DFT results

According to GGA-PBE, hexagonal Bi3Mg2Zr3 (space group P6_3/mcm) has a magnetic moment of 0.00 μ_B/atom.
According to HSE06, orthorhombic yttrium sesquiselenide (Y2Se3) (space group Cmcm) has a calculated bandgap of 1.17 eV.
According to HSE06, orthorhombic phosphorus oxynitride (PON) (space group Pna2_1) has a ΔHf of -1.21 eV/atom. As measured, PON (alloy, I-42d) has a formation enthalpy of -371.7 kJ/mol (298 K, high-temperature solution calorimetry in sodium molybdate melt).
At the r²SCAN level, hexagonal AlCaSn (space group P-6m2) shows a magnetic moment of 0.00 μ_B/atom.